First-principles data

Within r2SCAN, Ag3Hg2In (space group P-3m1) is found to have a V/N of 20.1 A^3/atom.
Within r²SCAN+rVV10, Ba3ScRhAsO4 (space group P4/nmm) is found to have a V/N of 18.6 A^3/atom.
IrSi64 (space group R-3m) was studied in r2SCAN, where its V/N equals 20.0 A^3/atom.
Ag3Co3MnO8 (space group P2/m) was studied in r²SCAN+U+rVV10, where its V/N equals 10.7 A^3/atom.
Within HSEsol, Mg8GaTe6Se3 (space group P1) is found to have a V/N of 30.3 A^3/atom.
Within r2SCAN, Y2Ni4Ga3 (space group Cmce) is found to have a V/N of 15.5 A^3/atom.
Within r²SCANh, LiGdMg2Mo6O16 (space group P3m1) is found to have a V/N of 11.5 A^3/atom.
Within r2SCAN, Ca3Hf2O7 (space group Cmc21) is found to have a V/N of 13.3 A^3/atom.
Nb4Pt4In3Ga (space group I-42m) was studied in r²SCAN+rVV10, where its V/N equals 19.5 A^3/atom.
Within r2SCAN, KV2O5 (space group P21/c) is found to have a V/N of 16.2 A^3/atom.
AgGaP2S6 (space group C2) was studied in r²SCAN+rVV10, where its V/N equals 20.6 A^3/atom.
TiNi6Pt4ZnAl8 (space group I4/mmm) was studied in PBEsol, where its V/N equals 12.8 A^3/atom.
Within r2SCAN, defect zinc-blende Si3P4 is found to have a V/N of 18.7 A^3/atom.
Experiment gives GaN (P63mc) a volume of 11.52 Å³/atom (diffraction). rock-salt GaN was studied in LDA, where its V/N equals 9.1 A^3/atom.
Within r²SCAN+rVV10, CsTa3Te3 (space group P63/m) is found to have a V/N of 30.8 A^3/atom.
Within r2SCAN, Ag5Al2O4 (space group P-3m1) is found to have a V/N of 12.7 A^3/atom.